DFT results

Compound	Space group	System	Method	Remark	Result	lab value
vacancy-ordered double perovskite Br6Cs2Zr	-	-	PBEsol	-	Poisson's ratio (Voigt–Reuss–Hill average) 0.269; polycrystalline longitudinal sound velocity 2.098 km s⁻¹; speed of sound (shear waves, polycrystal) 1.180 km s⁻¹; Debye temperature from elastic constants 119.5 K	-
Li3S4Ta	P-43m	-	HSE06+BSE	-	binding energy of the lowest Q = 0 exciton 1.897 eV; lowest optically allowed excitonic transition energy 2.649 eV	-
CaCl2I2Rb2	I4/mmm	-	LDA	-	Debye temperature from elastic constants 164.9 K	-
ClHTl	I4/mmm	-	r²SCAN	doubtful: two programs disagree under PBEsol	lowest ω_opt(Γ) (< 0 if imaginary) 26.13 cm⁻¹; refractive index difference ne − no -0.206	-
B2BaRh3	P6/mmm	-1% biaxial strain in the (0001) plane	HSE06	-	computed VBM–CBM gap 0.00 eV	-
Ti3Os	Immm	-	PBEsol	-	ΔEf -0.41 eV/atom	-
HfSe2Te2Zr	P2/m	-	r²SCAN+D3(BJ)	-	atomic volume 28.3 Å³/atom	-
CrGaMn2	Fm-3m	-	SOGGA	doubtful	atomic volume 11.3 Å³/atom	-
CsKIn2Pb2	P4mm	-	SOGGA	without LO-TO splitting	ω_max(Γ) 128 cm⁻¹	-
BeCdSe2	Cm	at 1.5 GPa	HSE12	-	computed min. direct gap 2.840 eV	-
CoCu4Ni	P4/mmm	-	LDA	-	magnetization M 0.26 Bohr magnetons per atom	-
Hf2BTe	R-3m	-	r²SCAN	-	lowest ω_opt(Γ) (< 0 if imaginary) 110.3 cm⁻¹; ρab (phonon-limited, 300 K) 20.69 μΩ-cm; phonon contribution to the c-axis resistivity at room temperature 180.5 μΩ-cm; EPC constant λ 0.425; mean free path of electrons at room temperature 6.215 nm	-
C2Sc2Y	P-3m1	-	HSE06	-	density of electronic states g(E) within roughly 0.4 eV on either side of the Fermi level 0.299 states/eV per atom; mixing enthalpy with respect to P-3m1 Y3C2 and P-3m1 Sc3C2 39.90 meV atom⁻¹	-
Co9MoV2	P-3m1	-	SevenNet-l3i5 (machine-learned potential)	-	arithmetic mean of the Voigt and Reuss shear moduli 105.5 GPa; aggregate Young's modulus Y (VRH) 280.5 GPa; maximum zone-centre vibrational frequency of the computational cell 309.5 cm⁻¹; mixing enthalpy with respect to Pm-3m VCo3 and Pm-3m MoCo3 0.784 meV atom⁻¹; Poisson's ratio (Voigt–Reuss–Hill average) 0.329; polycrystalline longitudinal sound velocity 6.754 km s⁻¹	-
CHfN5Ti5	P3m1	-	LDA	doubtful: it includes the strain energy of another functional's geometry	ΔEf -1.95 eV/atom	-
AsO6SbSr	P312	-	PET-OMAD-S+D3(BJ) (machine-learned potential)	-	lowest ω_opt(Γ) (< 0 if imaginary) 132.1 cm⁻¹; average κL at room temperature 8.397 W/(m·K); κ_lat ⊥ c at room temperature 10.31 W/(m·K); phonon thermal conductivity along the c-axis at room temperature 4.576 W/(m·K); κl,avg (300 K, no isotope scattering) 8.431 W/(m·K)	-
TiGe2C3	P63mc	on the lattice of TiSi2C3	WC	-	computed VBM–CBM gap 1.02 eV	-
chalcopyrite As2GeZn	-	-	PBE0	-	computed min. direct gap 1.616 eV	band gap = 1.15 eV
ZrTa3Zn2	Fmm2	-	PBEsol	-	atomic volume 16.9 Å³/atom	-
Ba2O5RbTa	Immm	+0.8% biaxial strain in the (010) plane	r²SCAN+D3(BJ)	-	static k value 54.1	-
CuPd2Zn6	P-62m	-	PBEsol	-	ΔEf -0.26 eV/atom	-
Hf3Zr3AuSn	R3	-	N12	-	density of electronic states g(E) within roughly 0.4 eV on either side of the Fermi level 0.850 states/eV per atom; mixing enthalpy with respect to Pm-3 Zr6AuSn and Pm-3 Hf6AuSn 3.541 meV atom⁻¹	-
BN	P-6m2	+0.5% uniaxial strain along [0001]	r²SCAN+rVV10	-	cell parameter a 2.500 Å; density ρ 2.328 g/cm^3; mean nearest-neighbor separation 1.444 Å; minimum first-shell distance around B 1.444 Å; maximum distance from B to its first-shell neighbors 1.444 Å; average strain perpendicular to the loading direction 0.000 %	unstrained BN (zinc blende (c-BN), F-43m): density = 3.47 g/cm³; unstrained BN (α-BN, graphite type, P-6m2): a = 2.504, c = 6.674 Å
GaSc3Zn2	P-3m1	+0.8% biaxial strain in the (0001) plane	r²SCAN	without LO-TO splitting	ω_max(Γ) 237 cm⁻¹	-